First-principles data

GaAlO3 in Cm, -0.8% biaxial strain in the (100) plane
functional: PBEsol
cell parameter a: 12.14 Å
b: 2.960 Å
unit-cell parameter c: 5.692 Å
D_calc: 4.836 g/cc
mean nearest-neighbour distance: 1.824 Å
shortest center-to-vertex distance in the O coordination polyhedron: 1.776 Å

TaNb2P3 in Fdd2, +3% shear strain between [010] and [001]
functional: r²SCAN
remark: doubtful: the gap is so narrow that the bands may be crossed or inverted
calculated band gap Eg: 0.0 eV

SmCo2Al3 in P6/mmm
functional: PBEsol
remark: doubtful: the run may have ended in a false, metastable or unconverged electronic or spin state
DOS within ~0.2 eV of EF: 2.488 states/eV per atom
spin polarization P close to the Fermi level: 73.54 %

monoclinic manganese pyrophosphate in P2₁/c, +1.6% biaxial strain parallel to (001)
functional: PBEsol
remark: not the ground state
maximum spin magnetic moment on a single atom: 4.396 μ_B

lonsdaleite (carbon) in P6₃/mmc
functional: rev-vdW-DF2
lowest ω_opt(Γ) (< 0 if imaginary): 523.4 cm⁻¹

HfZr2Ni3Al3 in Amm2
functional: MACE-MPA-0 (machine-learned potential)
volume per atom: 16 Å3/atom

rhombohedral Al₂Zr₅C₃ in R-3m
functional: PET-OMAD-S (machine-learned potential)
elastic constant C44: 83.53 GPa
polycrystalline Poisson's ratio ν (Hill average): 0.225
longitudinal sound speed in the polycrystalline material: 6.465 km/s
aggregate shear-wave velocity VS: 3.851 km/s
elastic Debye temperature θD: 502.3 K

B4N3P in P-6m2
functional: LDA
effective mass of electrons: 0.08 m_e

orthorhombic GeAs₂S₂Te₂ in Imm2
functional: r²SCAN
cell parameter a: 5.427 Å
b: 5.726 Å
unit-cell parameter c: 11.38 Å
D_calc: 5.089 g/cc
mean nearest-neighbour distance: 2.423 Å
shortest center-to-vertex distance in the Ge coordination polyhedron: 2.226 Å

rhombohedral ordered CdSe₀.₅Te₀.₅ in R-3m
functional: PBEsol+D3
DOS within ~0.2 eV of EF: 0.367 states/eV per atom
mean magnitude of the group velocity on the Fermi surface: 4.443 10⁵ m/s

monoclinic SnCd₃Pt₃Sb in Pm, -1% biaxial strain parallel to (100)
functional: PBE
strain energy Es: 1.330 meV/atom
average of the two in-plane principal stresses (tension taken as positive): -0.929 GPa

wurtzite silicon carbide
functional: PBE+D4
bulk modulus: 220 GPa
experimental value: SiC (β (cubic), F-43m): bulk modulus = 224 GPa

wurtzite aluminum nitride, -0.8% biaxial strain parallel to (10-10)
functional: PBEsol
static dielectric constant ε0: 9
experimental value: unstrained AlN (P63mc): static permittivity = 8.8 (at 10 GHz)

tetragonal calcium hydride in P4/nmm, at 16 GPa
functional: PET-MAD-S 1.6+D3(BJ) (machine-learned potential)
volume per atom: 9 Å3/atom
experimental value: CaH2 (Pnma) at ambient pressure: volume = 11.98 Å³/atom (diffraction)

cubic antimony in Pm-3m, at 0.5 GPa
functional: PBE
Fermi-level density of states: 0.485 states/eV per atom
mean magnitude of the group velocity on the Fermi surface: 15.99 10⁵ m/s
Hill shear modulus: 22.97 GPa
Hill-averaged Young's modulus: 60.96 GPa
elastic constant C11: 145.3 GPa
elastic constant C12: 15.48 GPa
experimental value: Sb (R-3m) at ambient pressure: Young's modulus = 77.9 GPa (as-cast); Sb (trigonal, R-3m) at ambient pressure: shear modulus = 20 GPa

rhombohedral Ni₃Nd₄Si in R32
functional: PBE
cell parameter a: 7.080 Å
unit-cell parameter c: 25.11 Å